TiSiN2O (space group Cc, monoclinic)
functional: DFT-LDA
volume: 14 Å³ per atom

W3Mo3B2P2 (space group Amm2, orthorhombic), biaxially strained by -2% in the (001) plane
functional: GGA-PBE
volume: 13 Å³ per atom

AlTaO4 (space group I-4m2, tetragonal)
functional: GGA-PBE
energy of formation: -2.9 eV per atom

Y2ScInN4 (space group Cm), +2% biaxial strain in the (001) plane
functional: r²SCAN
remark: without LO-TO splitting
top optical phonon: 598 cm⁻¹

Ca3BiCl3 (space group Pm-3m, cubic)
functional: r²SCAN
hole mass (harmonic mean over directions): 0.374 m_e

YGa4N5 (space group R-3m, rhombohedral)
functional: GGA-PBEsol
mean electron mass: 0.25 electron masses

ordered Sn0.5Ge0.5O2 (space group Cmmm, orthorhombic)
functional: HSE
calculated band gap: 2.4 eV

WMo3S6Te2 (space group Imm2, orthorhombic)
functional: rev-vdW-DF2
energy of formation: -0.8 eV per atom

ordered Cd0.5Zn0.5Te (space group R3m, rhombohedral), biaxially strained by -2.25% in the (0001) plane
functional: MACE-MPA-0 (machine-learned potential)
energy relative to the unstrained cell: 8.280 meV/atom
mean in-plane stress, positive in tension: -1.831 GPa

CaGa2 (space group P6/mmm, hexagonal)
functional: MS2
energy of formation: -0.5 eV per atom
expt.: CaGa2 (P63/mmc): formation enthalpy -116 kJ/mol (give or take 0.05, at 298 K, by liquid-gallium solution calorimetry)

YPd2Si2 (space group I4/mmm, tetragonal), in the YNi2Si2 lattice
functional: vdW-DF2
density of states within about 0.2 eV of the Fermi level: 0.403 states/eV per atom

BiSbSe3, 2D sheet, uniaxial strain ε_xx = +2%, x ∥ shortest lattice vector
functional: GGA-PBE
energy relative to the unstrained cell: 2.171 meV/atom
uniaxial stress, positive in tension: 1.191 N/m

NiCu2 (space group I4/mmm, tetragonal)
functional: GGA-PBEsol
mean Fermi velocity: 4.895 10⁵ m/s
Drude plasma energy (mean over directions): 6.337 eV
Drude plasma energy (in the basal plane): 6.479 eV
Drude plasma energy (along c): 6.043 eV
resistivity times mean free path, ρλ (mean over directions): 6.736 10⁻¹⁶ Ω m²
resistivity times mean free path, ρλ (in the basal plane): 6.127 10⁻¹⁶ Ω m²

In2GaAlP4 (space group Pmm2)
functional: GGA-PBEsol
lowest optical phonon at the zone centre (negative if imaginary): 64.90 cm⁻¹

Na2AuP (space group Cmcm, orthorhombic), [001] axis strained uniaxially by -0.5%
functional: GW (G0W0@PBE)
calculated band gap: 0.6 eV

ordered SnS1.5Se0.5 (space group P21/m, monoclinic), biaxially strained by -1.5% in the (001) plane
functional: PBE+D3(BJ)
energy relative to the unstrained cell: 4.767 meV/atom
mean in-plane stress, positive in tension: -2.201 GPa

SrAl2TiO6 (space group R32, rhombohedral)
functional: r²SCAN
hole mass (harmonic mean over directions): 1.339 m_e

Ni2AuSb (space group Fm-3m)
functional: SCAN
density of states within about 0.2 eV of the Fermi level: 0.583 states/eV per atom
mean Fermi velocity: 5.725 10⁵ m/s

Sc2InN3 (space group P-3m1, trigonal), [0001] axis strained uniaxially by +1%
functional: r²SCAN
lowest optical phonon at the zone centre (negative if imaginary): 119.6 cm⁻¹
mean electronic relative permittivity: 8.406
long-wavelength refractive index (mean over directions): 2.899
birefringence (extraordinary less ordinary index): -0.029

SnSi3 (space group R3m), +1.5% uniaxial strain along [11-20]
functional: AM05
lowest optical phonon at the zone centre (negative if imaginary): 76.11 cm⁻¹

TiPtTe4 (space group P2/m, monoclinic)
functional: r2SCAN+rVV10
remark: doubtful: it includes the strain energy of another functional's geometry
energy of formation: -0.5 eV per atom

La4Y2O9 (space group C2/m, monoclinic), biaxially strained by -1.5% in the (001) plane
functional: r²SCAN
lattice constant a: 13.52 Å
lattice constant b: 3.790 Å
lattice constant c: 9.003 Å
density: 6.452 g/cm³
mean distance to the nearest neighbour: 2.323 Å
shortest distance from La to its first shell of neighbours: 2.331 Å

Sn2Si (space group P3m1, trigonal)
functional: DFT-LDA
remark: without LO-TO splitting
top optical phonon: 332 cm⁻¹

CsGeFI2 (space group P4/mmm, tetragonal)
functional: GGA-PBEsol
bulk modulus: 29 GPa

ScGaO3 (space group R-3, rhombohedral)
functional: GGA-PBE
calculated smallest direct gap: 4.284 eV

CaH2 (space group P42/mnm, tetragonal)
functional: GGA-PBEsol
density: 1.531 g/cm³
mean distance to the nearest neighbour: 2.218 Å
lattice constant a: 5.000 Å
lattice constant c: 3.652 Å
shortest distance from Ca to another atom: 2.218 Å
expt.: CaH2 (orthorhombic, Pnma): density 1.9 g/cm³ (calculated from unit cell)

Ta2Cr3NbC6 (space group Pmmm, orthorhombic), +1.5% strain along [010], no Poisson relaxation
functional: GGA-PBEsol
remark: doubtful
density of states within about 0.4 eV of the Fermi level: 0.523 states/eV per atom

Li4AsCl (space group R-3m, rhombohedral)
functional: PET-OMat-S (machine-learned potential)
elastic constant C44: 8.48 GPa

WCrO6 (space group P4/mmm)
functional: r2SCAN+rVV10
calculated band gap: 0.0 eV

Mg6CdZnO8 (space group P4/mmm), +1% uniaxial strain along [001]
functional: GGA-PBEsol
remark: doubtful
hole mass (harmonic mean over directions): 0.632 m_e

wurtzite ZnSe (space group P63mc)
functional: Stillinger-Weber (force field)
energy relative to the zinc blende structure: 0.00 meV/atom

calcite-type FeBO3 (space group R-3c), +0.8% uniaxial strain along [0001]
functional: GGA-PBEsol
remark: not the ground state
net moment: 0.9 μB per atom